Calculated properties

Mg (space group Fm-3m) / MEAM (force field) / volume: 23.2 Å³/atom; vs expt.: Mg (P63/mmc): volume = 23.79 Å³/atom (diffraction)
CaMgS2 (space group R-3m), on the lattice of SrMgS2 / DFT-PBE (remark: doubtful) / lowest optical phonon at the zone centre (negative if imaginary): 147.6 cm⁻¹